Crystal; Symmetry; Functional; Volume [Å³/atom]; expt.
hexagonal PtRu3; P-6m2, no. 187; r2SCAN; 14.0; -
rhombohedral Co4Fe5Ge; R-3m, no. 166; r2SCAN; 11.4; -
tetragonal ZrSiTe; P4/nmm, no. 129; rev-vdW-DF2; 21.8; volume = 21.66 Å³/atom (295 K, diffraction)
HoMn6Sn4Ge2; P6/mmm; r2SCAN; 17.8; -
monoclinic Sc4Te4Se; C2/m, no. 12; r2SCAN; 26.5; -
triclinic KSr2Si3O9H; P-1, no. 2; r2SCAN; 13.7; -
La3Co; Pnma; PBEsol; 27.5; -
rhombohedral NbZr3C2N2; R-3m, no. 166; r2SCAN; 12.1; -
cubic Rh3La4; I-43d, no. 220; r2SCAN; 25.9; volume = 25.70 Å³/atom (diffraction)
trigonal Ag3La2Ca3SbF18; P3, no. 143; r2SCAN; 13.6; -
tetragonal Zn4CuPd3; P4/mmm, no. 123; r2SCAN; 13.6; -
monoclinic CrTe5; P2/m, no. 10; r2SCAN+rVV10; 29.2; -
tetragonal Ga5CoZr; P4/mmm, no. 123; PBEsol; 15.6; -
ZnMoTeO6; P21212; r2SCAN+D4; 13.2; volume = 13.16 Å³/atom (293 K, diffraction)
orthorhombic Gd2RbSe6; Immm, no. 71; r2SCAN; 29.7; -
cubic Zr16LiAs15; Im-3m, no. 229; r2SCAN; 20.3; -
orthorhombic VZrP; Pnma, no. 62; r2SCAN; 15.3; volume = 15.39 Å³/atom (diffraction)
hexagonal Ru3Hf3SiAs2; P-62m, no. 189; r2SCAN; 15.8; -
triclinic W4Ba11O23; P1, no. 1; r2SCAN; 17.2; -
orthorhombic TaSbO4; Pnna, no. 52; HSE06; 13.7; volume = 13.37 Å³/atom (diffraction)
Mo3N2; Immm; r2SCAN+rVV10; 11.1; -
trigonal Al15RuC8; P3m1, no. 156; r2SCAN; 13.0; -
monoclinic ZnCu2SiSeS3; Cm, no. 8; r2SCAN; 18.7; -
IrCu47Sn16; Cm; r2SCAN; 14.1; -
hexagonal CrNbSi; P-62m, no. 189; PBEsol; 13.7; -
orthorhombic SnZrO3; Amm2, no. 38; r2SCAN+rVV10; 14.4; -
BaPd3Zn2; P6/mmm; r2SCAN; 18.9; -
monoclinic CsC2AsH6Se2; C2/c, no. 15; HSE06; 19.5; volume = 18.13 Å³/atom (292 K, diffraction)
tetragonal In3Sc7N2; I4/mmm, no. 139; r2SCAN; 19.4; -
monoclinic RuTh3Te2; C2/m, no. 12; r2SCAN+rVV10; 30.4; -
RhCu2Zn5; I4/mmm; r2SCAN+rVV10; 12.8; -
trigonal PbSb2O6; P-31m, no. 162; r2SCAN; 14.8; volume = 14.54 Å³/atom (diffraction)